VASP (PBEsol with hybrid band edges) run on 4H polytype of SiC containing 10^17.7 Al dopant atoms/cm³ after 1400 °C growth in a 10^−2.5 bar hydrogen ambient with anion share 1 followed by annealing at 1400 °C (remark: hydrogen from H2 or its compound with the anion, whichever gives it the lower chemical potential) finished: log10 of the free hole concentration p in cm⁻³ = 15.69, decimal logarithm of the compensation charge density in cm⁻³ = 12.42, log10 dopant solubility [cm^-3] = 19.02, dopant supersaturation = -0.822 eV
r²SCAN run on monoclinic LiGdO2 (P21/m) finished: mean atomic volume = 13.9 Å³/atom
r²SCAN run on orthorhombic AcAlSi (Imma), (100) face finished: vacuum work function = 3.07 eV
VASP (PBE+U) run on NiO/NiO/Ag(100) under 1.5% tensile strain finished: WF = 3.53 eV, E_order = 40.3 meV, interfacial separation energy = 0.447 J m⁻²
GGA-PBE run on orthorhombic YRu2B2 (Fddd) finished: magnetic moment = 0.00 μB/atom
r²SCAN run on cubic Ba2ZnTeO6 (Fm-3m) finished: magnetic moment = 0.00 μB/atom
GGA-PBEsol run on anion-first In4PAs3/AlGaSb2 interface with AlGaSb2 under −1% strain finished: barrier layer strain (absolute value) = 0.645 %
band alignment in G0W0 (on r²SCAN's bands) run on trigonal Si2O3Cl2 (P321), (0001) face finished: ionization energy (G0W0) = 10.80 eV, one-shot GW electron affinity at the most stable facet = 1.18 eV
GGA-PBE run on tetragonal RbRhPtPb2 (I-4m2) finished: ρ_calc = 9.10 g cm⁻³, energy relative to competing phases = 30 meV/atom, cohesive energy (E_coh) = 3.74 eV/atom, Fermi-level density of states = 0.28 per eV per atom
VASP (PBE, initial state) run on NC-Si-Si-CN dimer structure (ε = +1%) finished: Si 2p CLS (right atom) = 0.18 eV
VASP (PBEsol with hybrid band edges) run on crystal of ZnTe grown at anion share 0.6 and a temperature of 550 °C, with phosphorus doping of 10^18.25 per cm³ finished: log10 of the free hole concentration p in cm⁻³ = 18.10, decimal logarithm of the compensation charge density in cm⁻³ = 13.72, dopant supersaturation = 0.204 eV
r²SCAN run on cubic BiRhTe (P213) finished: magnetic moment = 0.00 μB/atom
HSE06 run on orthorhombic HgSO4 (Cmcm) finished: calculated minimum vertical gap between the valence and conduction bands = 3.43 eV
G0W0 from r²SCAN run on hexagonal PbZrMo2S6 (P63/mcm) finished: calculated G₀W₀ gap = 0.94 eV
r²SCAN run on monoclinic Ba2PdAu (P21/m) finished: ΔEf = -0.70 eV/atom
r²SCAN run on cubic Bi2Si3As2O12 (I213) finished: magnetic moment = 0.00 μB/atom
r²SCAN+rVV10 run on tetragonal Na2SrCaAs2 (P4/nmm) finished: mean atomic volume = 25.7 Å³/atom
DD-RSH-CAM with spin-orbit coupling run on Li2ZnCl4 (Cmmm) finished: calculated excess of the smallest direct bandgap over the fundamental bandgap at the DD-RSH-CAM level = 0.06 eV
r²SCAN run on SiO2: α-quartz with 1 F and 2 H added, in charge state −1, structure 5166e2 finished: energy referenced to the starting point = -2.04 eV
r²SCAN+rVV10 run on trigonal Hf2Tl2C (P-3m1) finished: mean atomic volume = 19.0 Å³/atom
r²SCAN run on Heusler Ni2TiSn finished: mean atomic volume = 13.9 Å³/atom [measured: volume 14.11 Å³/atom (diffraction)]
r²SCAN+rVV10 run on tetragonal YRu2Ge2 (I4/mmm), (001) face finished: surface energy = 1.53 J m⁻²
r²SCAN run on orthorhombic NiB (Cmcm) finished: ρ_calc = 7.30 g cm⁻³, energy relative to competing phases = 2 meV/atom, cohesive energy (E_coh) = 5.64 eV/atom, Fermi-level density of states = 0.26 per eV per atom [measured: density 7.13 g/cm³ (CrB type)]
r²SCAN+rVV10 run on monoclinic Rb2Cd2O3 (P21/c) finished: mean atomic volume = 19.1 Å³/atom